We ran PBEsol on In2B3N3As2 in Cm (at 5 GPa) and found that its calculated band gap is 0.0 eV.

When orthorhombic TiBaO₃ in No. 38 (-3% biaxial strain in the (010) plane) is calculated with GW (G₀W₀@PBE), the calculated band gap is 4.0 eV. As measured, unstrained TiBaO3 (tetragonal, P4mm) has a band gap of 3.2 eV (approximate).

We ran vdW-DF-cx on monoclinic SnInAg₉Au in No. 6 and found that its calculated band gap is 0.0 eV.

When RhPtNi3Al10 in Pm is calculated with r2SCAN, the calculated band gap is 0.0 eV.

When trigonal Zn₃SSeTe in No. 156 (-1.5% biaxial strain in the (11-20) plane) is calculated with PBE, the calculated band gap is 0.4 eV.

We ran GLLB-SC on trigonal MgZnSeTe in No. 156 and found that its calculated band gap is 1.2 eV.

When tetragonal AlGa₂P₃ in No. 119 is calculated with PBE, the calculated band gap is 1.7 eV.

When monoclinic SnGeSb₂Te₅ in No. 8 (-1% uniaxial strain along [001]) is calculated with HSE03, the calculated band gap is 0.0 eV.

We ran PBE+SOC on trigonal ReMoP₂ in No. 164 (on the lattice of MoHfP2) and found that its calculated band gap is 0.0 eV.

We ran HSE06@PBE on monoclinic ordered Sn₀.₂₅Ge₀.₇₅O₂ in No. 3 (-2% uniaxial strain along [001]) and found that its calculated band gap is 3.5 eV.

When SrCaHg4Bi4 in P2/m is calculated with PW91, the calculated band gap is 0.0 eV.

We ran PBEsol on orthorhombic Zr₂PbSrO₆ in No. 25 (+1.5% uniaxial strain along [010], other dimensions held) and found that its calculated band gap is 3.3 eV.

We ran PBE on tetragonal ZrAl₂PbO₆ in No. 123 (at 4 GPa) and found that its calculated band gap is 1.8 eV.

When a 2D form of HfO₂ is calculated with PBE (remark: doubtful), the calculated band gap is 3.5 eV.

We ran HSE06 on ScGe2SbTe5 in P3m1 (+1.2% biaxial strain in the (0001) plane) and found that its calculated band gap is 0.6 eV.

When cubic perovskite CaSnO3 in Pm-3m is calculated with PBEsol, the calculated band gap is 1.6 eV. In experiments on CaSnO3 (Pnma), the band gap is 4.6 eV (powder, diffuse reflectance).